Calculated properties

La4Ac2B2N7 (space group C2/m) by r2SCAN+rVV10 → formation energy -1.52 eV per atom
B2SO6 (space group Ibam) by r2SCAN+rVV10 → theoretical band gap 7.40 eV
Cs2GeCl4 (space group Cmcm) by r2SCAN+rVV10 → magnetic moment 0.00 μB per atom
Cs2AgCuI4 (space group P-4m2) by r2SCAN+rVV10 → density 5.17 g/cm³, energy above competing phases 25 meV/atom, cohesive energy 2.83 eV/atom
TcCdB4 (space group Pbam) by r2SCAN, at 300 K with vibrations → volume at 300 K with vibrations by r2SCAN 10.16 Å³ per atom
BiFeS (space group P21/c) by DFT-r2SCAN → volume 20.2 Å³ per atom
Cs2Te2O5 (space group Amm2) by DFT-HSE06 → theoretical band gap 3.17 eV
gamma-CuCl by DFT-HSE06 → theoretical band gap 2.41 eV; vs expt.: band gap 3.4 eV
LiGaTiO4 (space group P4122) by DFT-r2SCAN → magnetic moment 0.00 μB per atom
CsTl2F3 (space group I4/mmm) by DFT-r2SCAN → density 7.01 g/cm³, energy above competing phases 52 meV/atom, cohesive energy 3.40 eV/atom
SrCu2As2 (space group I4/mmm) by DFT-r2SCAN → volume 19.0 Å³ per atom
Ni2TiTe2 (space group P-3m1) by DFT-PBE → density 6.38 g/cm³, energy above competing phases 5 meV/atom, cohesive energy 4.39 eV/atom, states at Fermi level 0.46 per eV per atom
Na3Sm2(BO3)3 (space group Ima2) by DFT-PBEsol (remark: 4f moments left out) → magnetic moment 0.00 μB per atom
Cd2SiO4 (space group I-4) by DFT-HSE06 → theoretical band gap 3.18 eV
ordered Na0.5Li0.5SbO3 (space group R3) by DFT-r2SCAN → density 5.60 g/cm³, cohesive energy 4.24 eV/atom
SrGaAl (space group Pnma) by DFT-r2SCAN → theoretical band gap 0.00 eV
AgSe2 (space group Pa-3) by PBEsol with the coupling to phonons → Sommerfeld coefficient γ 6.03 mJ/(mol K²)
YSe2 (space group P4/nmm) by PBEsol, harmonic → lowest optical phonon at Γ (negative if imaginary) by PBEsol 84 cm⁻¹, highest phonon at Γ without the LO shift by PBEsol 216 cm⁻¹, lowest phonon among the waves that double the cell (negative if imaginary) by PBEsol -61 cm⁻¹, most imaginary phonon (negative, or 0 if there is none) by PBEsol -61 cm⁻¹, top of the phonon spectrum by PBEsol 216 cm⁻¹
Y3ZrC2H4 (space group P-3m1) by DFT-r2SCAN → volume 12.9 Å³ per atom
LaGaN2 (space group I-42d) by DFT-r2SCAN → volume 14.5 Å³ per atom
AuIBr2Cl2 (space group P-1) by rev-vdW-DF2 → theoretical band gap 0.49 eV
SbSI (space group C2/m) by r2SCAN+rVV10 → formation energy -0.37 eV per atom; vs expt.: SbSI (phase not stated): formation enthalpy -25.4 kcal/mol (vapour pressure measurement)
Cs2SrP2O7 (space group C2/c) by DFT-r2SCAN → formation energy -2.72 eV per atom
Tl2GeF6 (space group Fm-3m) by DFT-HSE06 → theoretical least direct gap 6.03 eV